Computed values

Task: estimate the DD-r²SCANH result for the yttrium silver tin sulfide YAgSn2S4 in P2/m, monoclinic (uniaxial strain ε = +1% along [001]).
Answer: calculated smallest direct gap 1.466 eV

Task: estimate the evGW0@r²SCAN result for the vanadium niobium oxide VNbO5 in P4/nmm, tetragonal.
Answer: calculated smallest direct gap 3.587 eV

Q: What does DFT-HSE06 give for the magnesium cadmium sulfide MgCdS2 in P3m1, trigonal?
A: The calculated smallest direct gap is 2.865 eV.

Task: estimate the HSE06+D3(BJ) result for TeAsBr in P3m1, trigonal.
Answer: calculated smallest direct gap 1.375 eV, hole mass (harmonic mean over directions) 0.609 m_e, shear modulus (Hill average) 22.95 GPa, Young's modulus (Hill average) 56.59 GPa, elastic constant C11 88.24 GPa and elastic constant C12 20.05 GPa

Task: estimate the HSEsol result for Al2BP2As in P3m1 (-1% biaxial strain in the (10-10) plane).
Answer: calculated smallest direct gap 1.996 eV

Q: What does r²SCAN0 give for Al3NPAs in Imm2, orthorhombic (+1% axial strain along [010] at fixed cross-section)?
A: The calculated smallest direct gap is 2.123 eV.

Task: estimate the HSEsol result for Cd3Zn2Te5 in R3m.
Answer: calculated smallest direct gap 1.607 eV
When Zn0.40Cd0.60Te (alloy, F-43m) is measured, the band gap is 1.84 eV (film, 4.5 K, exciton photoluminescence plus binding energy).

Q: What does DFT-HSE06 give for SnGe3S4 in Pm (-2.4% biaxial strain in the (001) plane)?
A: The calculated smallest direct gap is 1.279 eV.
In experiments on Ge0.75Sn0.25S (Pnma), the smallest direct gap is 1.43 eV (nanostructure, diffuse reflectance).

Q: What does DFT-HSE06 give for the potassium scandium fluoride KSc2F7 in Cmmm, orthorhombic?
A: The calculated smallest direct gap is 8.387 eV.

Task: estimate the DFT-HSE06 result for the cesium potassium sodium antimonide CsKNaSb in P-3m1, trigonal.
Answer: calculated smallest direct gap 0.964 eV

Task: estimate the DFT (LDA) result for beryllium telluride (BeTe) in F-43m, cubic ([110], [001] shear strain component = +2.25%).
Answer: calculated smallest direct gap 3.323 eV
Measurements on unstrained BeTe (F-43m) find a smallest direct gap of 4.1 eV (298 K).

Q: What does DD-r²SCANH give for Sn2SeS3 in R-3m, rhombohedral (under biaxial strain of +2.4% in the (0001) plane)?
A: The calculated smallest direct gap is 1.825 eV.

Q: What does DFT-HSE06 give for the actinium potassium selenide AcKSe2 in R-3m, rhombohedral (under biaxial strain of -3% in the (0001) plane)?
A: The calculated smallest direct gap is 3.378 eV.

Q: What does LMBJ give for SrOF in C2/m, monoclinic (same cell size and shape as CaOF)?
A: The calculated smallest direct gap is 6.947 eV.

Q: What does evGW@r²SCAN give for the scandium indium nitride ScInN2 in R3m, rhombohedral (+1.5% axial strain along [0001] at fixed cross-section)?
A: The calculated smallest direct gap is 2.303 eV.

Q: What does BEEF-vdW give for the zinc indium gallium oxide Zn4InGaO7 in P63/mmc, hexagonal (under biaxial strain of -2.4% in the (0001) plane)?
A: The calculated smallest direct gap is 1.043 eV.

Task: estimate the DFT-r2SCAN result for SrSiN2 in I-42d, tetragonal (same cell size and shape as SrGeN2).
Answer: calculated smallest direct gap 3.528 eV
Experiment gives unstrained SrSiN2 (P21/c) an optical gap of 4.2 eV (roughly, at an unstated temperature).

Q: What does r²SCAN+D3(BJ) give for HgZn3SeTe3 in R3m?
A: The calculated smallest direct gap is 0.264 eV.

Task: estimate the optB88-vdW result for the Hf-Au-In-Ga compound Hf4Au4InGa3 in P-43m, cubic (under 1 GPa).
Answer: calculated smallest direct gap 0.557 eV

Q: What does HISS give for the barium zinc oxide Ba3Zn2O5 in Immm, orthorhombic?
A: The calculated smallest direct gap is 1.875 eV.

Q: What does DFT-HSE06 give for Pb5S4Te in R-3m (+1% biaxial strain in the (11-20) plane)?
A: The calculated smallest direct gap is 0.939 eV, the energy relative to the unstrained cell is 1.703 meV/atom and the mean in-plane stress, positive in tension is 0.961 GPa.

Q: What does DFT (LDA) give for NbOClBr2 in C2 (-2.4% uniaxial strain along [100], other dimensions held)?
A: The calculated smallest direct gap is 1.960 eV.

Q: What does DSH give for the lithium rubidium sulfide LiRbS in P42/mmc, tetragonal?
A: The calculated smallest direct gap is 4.038 eV.

Q: What does evGW@r²SCAN give for the rubidium silver sulfide RbAgS in P63/mmc, hexagonal?
A: The calculated smallest direct gap is 1.425 eV.

Task: estimate the GFN1-xTB (tight binding) result for Ge5Si3 in Pm, monoclinic (+3.6% biaxial (001) strain at constant perpendicular cell length).
Answer: calculated smallest direct gap 0.231 eV

Q: What does r²SCAN-L give for TiSn3S3Se5 in P3m1?
A: The calculated smallest direct gap is 0.530 eV.

Task: estimate the DD-RSH-CAM result for the sodium lithium beryllium antimonide NaLiBe2Sb2 in P-3m1, trigonal.
Answer: calculated smallest direct gap 2.113 eV

Q: What does mBJ give for the magnesium cadmium sulfide Mg4CdS5 in I-4m2, tetragonal?
A: The calculated smallest direct gap is 4.076 eV.

Task: estimate the r²SCAN+D3(BJ) result for CsRbSrS2O8 in R3m, rhombohedral (same cell size and shape as CsRbSrSe2O8).
Answer: calculated smallest direct gap 6.208 eV

Task: estimate the DFT-PBEsol result for TiSi2C3 in Pmm2, orthorhombic (same cell size and shape as ZrSi2C3).
Answer: calculated smallest direct gap 1.196 eV

Q: What does optB88-vdW+U give for Be2Zn3CdSe2Te4 in C2 (+1% uniaxial strain along [100])?
A: The calculated smallest direct gap is 1.293 eV.

Task: estimate the evGW@r²SCAN result for In3AlSbAs3 in Pmm2, orthorhombic (same cell size and shape as In3AlSbP3).
Answer: calculated smallest direct gap 1.228 eV